Computed values

SevenNet-0 (machine-learned potential) predicts that the Al-Pd-Au compound AlPd6Au in P4/mmm has a formation energy of -0.36 eV/atom.
Stillinger-Weber (force field) predicts that ordered ZnS0.625Se0.375 in P3m1 has a softest optical mode frequency at q = 0 (negative if unstable) of 29.12 1/cm.
optB88-vdW gives WSeTe in Pm (+2% biaxial strain in the (001) plane) a calculated band gap of 0.00 eV.
GGA-PBE gives half-Heusler LaPtBi a modulus of rigidity (Hill average) of 32.39 GPa, a modulus of elasticity (Hill average) of 85.31 GPa, a C11 of 134.1 GPa, a C12 of 49.51 GPa, a C44 of 27.07 GPa and a Poisson's ratio (Hill) of 0.317.
LAK predicts that a 2D sheet of HfZrTiSe6 (hafnium zirconium titanium selenide) (biaxial strain ε_∥ = +1.5%) has a calculated band gap of 0.91 eV.
GGA-PBE predicts that LiGaS2 (lithium gallium sulfide) in Pca21 (remark: doubtful: it includes the strain energy of another functional's geometry) has a formation energy of -0.94 eV/atom.
PBE+D3(BJ) predicts that NbW3S2Se6 in Pm has a cell volume per atom of 19.4 Å³/atom.
GGA-PBE gives WCr3N4 (tungsten chromium nitride) in P-6m2 (remark: doubtful) an electronic density of states near the Fermi level (within about 0.2 eV) of 0.698 states/eV per atom.
GGA-PBE gives TaWMo2 in P2/m a softest optical mode frequency at q = 0 (negative if unstable) of 142.1 1/cm.
GGA-PBEsol predicts that Y3In2Al3N8 (yttrium indium aluminum nitride) in Cm has a lattice parameter a of 21.05 angstrom, a unit-cell parameter b of 3.204 angstrom, a c lattice constant of 5.597 angstrom, a calculated density of 6.097 g cm⁻³, an average nearest-neighbour interatomic distance of 2.171 angstrom and a lattice angle β of the conventional cell of 95.79 degrees.
GGA-PBE gives CuGaAsF in I212121 a calculated direct gap E_g,dir of 0.770 eV.
GGA-PBEsol gives ordered Sc0.75In0.25N in R-3m (at p = 15 GPa) a calculated band gap of 0.51 eV.
GGA-PBE predicts that a sheet of NbSn2SSe5 (+1% biaxial strain in its plane) (remark: doubtful) has a workfunction of 5.39 eV.
MACE-MPA-0 (machine-learned potential) gives Ta2HfNbCo6Al2 in P3m1 a softest optical mode frequency at q = 0 (negative if unstable) of 49.76 1/cm.
r²SCAN predicts that MnPdF4 (manganese palladium fluoride) in I4/mcm has a net magnetic moment μ of 0.00 Bohr magnetons per atom.
DFT-LDA gives TaSi (tantalum silicide) in Cmmm (lattice fixed to that of ZrSi) an electronic density of states near the Fermi level (within about 0.2 eV) of 0.532 states/eV per atom and an average electron speed at the Fermi level of 7.279 10⁵ m/s.
MACE-MPA-0 (machine-learned potential) predicts that ordered PbZr0.5Ti0.5O3 in P4/mmm (at p = 7.5 GPa) has a cell volume per atom of 13.2 Å³/atom.
GGA-PBEsol predicts that ordered HfSn0.25Ge0.25Si0.5O4 in P-4m2 (uniaxial [001] strain of +1.6%, laterally clamped) (remark: doubtful) has a ΔE vs. the undeformed cell of 3.397 meV/atom.
GGA-PBEsol predicts that WPdSi in Cm has a formation energy of -0.16 eV/atom.
GGA-PBEsol predicts that Nb4VN5 (niobium vanadium nitride) in I4/mmm (+1% biaxial strain parallel to (100)) has a cell volume per atom of 10.3 Å³/atom.
revPBE predicts that As2FeGaO6 in R3 (on the lattice of Sb2FeGaO6) has a net magnetic moment μ of 0.50 Bohr magnetons per atom.
SevenNet-0 (machine-learned potential) predicts that Nb2VCN2 in P-3m1 has a bulk modulus B_0 of 301 GPa.
GGA-PBE predicts that wurtzite MgTe (+0.8% biaxial strain parallel to (11-20)) has a ΔE vs. the undeformed cell of 0.703 meV/atom and an average in-plane stress (σ_xx + σ_yy)/2 (tensile > 0) of 0.421 GPa.
AM05 predicts that ordered MgSn0.5Ge0.5O3 in R3 has an electron band mass of 0.31 m0.
Stillinger-Weber (force field) predicts that Zn2SeTe in P3m1 has a C44 of 28.31 GPa, a Poisson's ratio (Hill) of 0.316, an isotropic aggregate V_P of 4.722 km/s, a polycrystalline shear wave velocity of 2.448 km/s and a Debye temperature derived from elastic moduli of 276.7 K.
rev-vdW-DF2 predicts that Nb2Si4C5 in R-3m has an electronic density of states near the Fermi level (within about 0.4 eV) of 0.217 states/eV per atom.
GGA-PBEsol gives ordered Ge0.5Si0.5O2 in P2 (-1% strain applied along the [001] axis) a total (electronic + ionic) dielectric constant of 5.6.
GFN1-xTB (tight binding) predicts that Mo4SSe7 in Pm (remark: doubtful: it relaxed to a cell whose proportions differ from the given one's by over 8%) has a harmonic average of the effective mass of holes over crystal directions of 1.250 m0.
SCAN gives 3C-SiC in F-43m (-1% biaxial strain parallel to (001)) a softest optical mode frequency at q = 0 (negative if unstable) of 799.0 1/cm.
MACE-MPA-0 (machine-learned potential) predicts that ordered Hf0.75Ti0.25N in Pm-3m has a modulus of rigidity (Hill average) of 136.8 GPa, a modulus of elasticity (Hill average) of 352.8 GPa, a C11 of 512.1 GPa, a C12 of 164.1 GPa, a C44 of 116.3 GPa and a Poisson's ratio (Hill) of 0.290.
r²SCAN gives NaSb (sodium antimonide) in F-43m a formation energy of 0.60 eV/atom. Experiment gives NaSb (P21/c) a formation enthalpy of -66.2 kJ/mol (at 298 K).
r²SCAN gives a 2D sheet of TaWS2Te2 (remark: doubtful) a workfunction of 5.65 eV.